DFT results

TaZrC2 (P-3m1) / HSEsol / calculated electronic band gap: 0.00 eV
PtFe3Zr8 (C222) / LAK / calculated electronic band gap: 0.00 eV
GaNaCl3Br (Cm), [010] axis strained uniaxially by -2.4% / HSE / calculated electronic band gap: 5.34 eV
WSn2Se6 (P-6m2) / LDA / calculated electronic band gap: 0.00 eV
VZr3O (Cmcm), ferromagnetically ordered / HSE / calculated electronic band gap: 0.00 eV
molybdenum ditelluride (P-6m2), pressurized to 2 GPa / AK13 / calculated electronic band gap: 1.00 eV; vs experimental value: MoTe2 (phase not stated) at ambient pressure: band gap 1.0 eV (layer-type structure)
TaNaLi2Se2S2 (Fmm2) / GGA-PBEsol / calculated electronic band gap: 2.22 eV
V2Ce (P6/mmm) / HSE12s / calculated electronic band gap: 0.00 eV
AuCuRb2Cl2Br4 (I4/mmm), pressurized to 1.5 GPa / WC / calculated electronic band gap: 0.56 eV
NiLa3O (Pm-3m) / HSE / calculated electronic band gap: 0.00 eV
Cd2BeMgTe4 (P3m1) / r²SCAN0 / calculated electronic band gap: 3.06 eV
cobalt(II) chloride (Fm-3m) / GW (G0W0@r²SCAN) (remark: not the ground state) / calculated electronic band gap: 3.45 eV; vs experimental value: CoCl2 (R-3m): optical gap 3.35 eV (single crystal, charge-transfer absorption edge)
Zr2Hf2Se7Te (Pm), [100] axis strained uniaxially by -0.75% / rev-vdW-DF2 / calculated electronic band gap: 0.00 eV
carbon dioxide (Pbcn), pressurized to 6 GPa / r²SCAN0 / calculated electronic band gap: 9.80 eV
Zn3CdO4 (P-4m2) / HSE / calculated electronic band gap: 1.82 eV; vs experimental value: Zn3CdO4 (alloy, P63mc): band gap 2.46 eV (film, near-band-edge luminescence)
AuAg2Sn4 (C2/m), +3% biaxial strain in the (001) plane, other dimensions held / HSE / calculated electronic band gap: 0.00 eV